Calculated properties

[revTPSS] MgZn₃Ge₂Si₂O₁₂ [#1] (remark: doubtful): mh* (harmonic average over directions) = 2.982 m0
[r2SCAN] InAlPSb [#26], neutral vacancy on the In sublattice (V(In)), 32 atoms per supercell, pure elements as reference (remark: doubtful): formation enthalpy = 2.45 eV
[PBEsol+DMFT] RuCoNi2 [R-3m], (11-20) surface, 3.8 Å film: largest paramagnetic-state d-shell local moment at long times = 1.489 μB, maximum instantaneous local moment of a d shell = 1.835 μB, m*/m_band = 3.069
[r2SCAN] La₂IrNi₄Sb₃ [#115], neutral Ni-on-Sb antisite defect (Ni(Sb)) (4-fold site), 30 atoms per supercell, pure elements as reference: formation enthalpy = 1.44 eV
[r2SCAN] SrCa₂Ir [#63], (001) face, film 13.8 angstroms in thickness: ⟨dNN⟩ = 2.968 Å, slab thickness between the outermost nuclei = 12.72 Å, min. internuclear distance = 2.873 Å
[r2SCAN] chalcopyrite BeCN₂: mh* (harmonic average over directions) = 0.566 m0
[r2SCAN] Ba4CoTaO8 [Cmmm], K substituting for Ba (site 2 of 2), 1 in 12: calculated largest gap near EF = 0.775 eV, calculated occupied-unoccupied gap = 0.000 eV
[r2SCAN] Cu4Sn3Bi [Pmm2]: ΔHf = 0.06 eV per atom
[PBEsol] Ba₂YAg₃Bi₄ [#115], neutral vacancy on the Bi sublattice (V(Bi)) (site 1 of 3), 30 atoms per supercell, pure elements as reference: formation enthalpy = 0.98 eV
[r2SCAN] V10Mo [C2/m], (001) surface, 5.6 Å film: ⟨dNN⟩ = 2.426 Å, slab thickness between the outermost nuclei = 4.541 Å, min. internuclear distance = 2.290 Å
[r2SCAN] BaMnS₂O₈ [#148], neutral H interstitial (Hᵢ), 36 atoms per supercell, pure elements as reference: formation enthalpy = 3.72 eV
[HSE06] Ag₂CuPS₄ [#82], (100) face, film 5.5 angstroms in thickness: ionisation energy = 6.19 eV
[PBEsol+U] kesterite copper zinc germanium sulfide: calculated largest gap near EF = 1.053 eV, calculated occupied-unoccupied gap = 1.053 eV; vs experiment: band gap = 2.07 eV (300 K, optical transmission)
[r2SCAN] ordered Ba₁.₅Sr₁.₅Mg [#12]: lattice parameter along the a axis = 8.529 Å, length of lattice vector b = 22.17 Å, lattice parameter c = 6.023 Å, calculated density = 2.979 g/cm3, ⟨dNN⟩ = 3.820 Å, mean interatomic distance between strontium and its 4 nearest neighbouring atoms = 3.870 Å
[r²SCAN+D4] AgAlS₂ (silver aluminum sulfide) [#33], (100) face, film 13.2 angstroms in thickness: conduction band minimum below the vacuum level = 3.93 eV
[PBEsol] Rh2AgSi [P4/mmm], (110) surface, 4.0 Å film: work function φ = 4.87 eV